Within GGA-PBE, Hf₂TiNbN₄ [Pmn2₁] (ε_biax = +1% in the (001) plane) is found to have a cell volume per atom of 11 A^3/atom.
Within r²SCAN, tetragonal SrHfO₃ is found to have a cell volume per atom of 14 A^3/atom.
As measured, unstrained MgO (Fm-3m) has a volume of 9.28 Å³/atom (77 K, diffraction). Within PET-OMAD-S (machine-learned potential), B4 MgO (ε_biax = +1% in the (101̄0) plane) is found to have a cell volume per atom of 12 A^3/atom.
In experiments on HfO2 (P21/c), the volume is 11.53 Å³/atom (diffraction). monoclinic HfO₂ [P2₁/c] was studied in GGA-PBE, where its cell volume per atom equals 12 A^3/atom.